DFT results

When unstrained PdH (Fm-3m) is measured, the volume is 8.52 Å³/atom (diffraction). At the r2SCAN level, fcc palladium hydride (-0.8% biaxial strain in the (001) plane) shows an atomic volume of 8.6 Å³/atom.

At the PBEsol level, Mg2Sn3O5 (Imm2) shows an atomic volume of 16.2 Å³/atom.

At the PBEsol level, Fe9PtSn2 (Cmmm) shows an atomic volume of 12.8 Å³/atom.

Measurements on BeBr2 (Ibam) find a volume of 26.77 Å³/atom (diffraction). According to PBE+D3(BJ), SiS2-type beryllium bromide has an atomic volume of 26.3 Å³/atom.

According to PET-MAD-S 1.6 (machine-learned potential), GeZr2O6 (Immm) (at 4 GPa) has an atomic volume of 10.2 Å³/atom.

At the revPBE level, Sr2HfGeO6 (Fm-3m) shows an atomic volume of 12.9 Å³/atom.

According to MACE-MPA-0 (machine-learned potential), Au5Pd (R32) has an atomic volume of 17.6 Å³/atom.

Experimentally, SiO2 (P42/mnm) has a volume of 7.79 Å³/atom (diffraction). According to PBEsol, stishovite (SiO2) (P42/mnm) has an atomic volume of 7.9 Å³/atom.